First-principles data

SevenNet-l3i5+D3(BJ) (machine-learned potential) run on orthorhombic AuGaSeTe [I2₁2₁2₁] (remark: without LO-TO splitting) finished: highest optical phonon frequency at Γ = 193 cm-1
PET-OMat-S (machine-learned potential) run on LuScO3 [R3m], +3% uniaxial strain along [0001] finished: wavenumber of the lowest-lying optical phonon at the Brillouin zone centre (negative if imaginary) = 111.1 cm-1
DFT-PBE run on tetragonal HfZrGeSiO₈ [I4̄], +1.6% biaxial strain in the (001) plane finished: strain energy = 7.316 meV/atom, average in-plane stress (tensile positive) = 6.875 GPa
DFT-r2SCAN run on monoclinic Si₈C₇Ge [Pm], +2% biaxial strain in the (100) plane finished: density of states within about 0.4 eV of the Fermi energy = 0.069 states/eV per atom
PET-OMAD-S+D3(BJ) (machine-learned potential) run on monoclinic Mo₄S₅Se₃ [Pm], -1.6% biaxial strain in the (001) plane finished: atomic volume = 16.8 Å³ per atom
DFT-HSE06 run on tetragonal Cs₂Pb₂Cl₃Br₃ [P4̄m2], at 2 GPa finished: calculated direct band gap = 1.978 eV; vs expt.: CsPbBr1.5Cl1.5 (alloy, Pnma) at ambient pressure: band gap 2.6 eV (diffuse reflectance)
DFT-PBE run on rhombohedral Pb₇S₄Se₃ [R3̄m], +0.75% uniaxial strain along [0001] finished: directionally averaged hole effective mass (harmonic mean) = 0.140 m_0, strain energy = 0.236 meV/atom, uniaxial stress (tension positive) = 0.378 GPa
DFT (LDA) run on Au2ZnSnSe4 [Aem2] (remark: doubtful: it includes the strain energy of another functional's geometry) finished: E_form = -0.03 eV atom⁻¹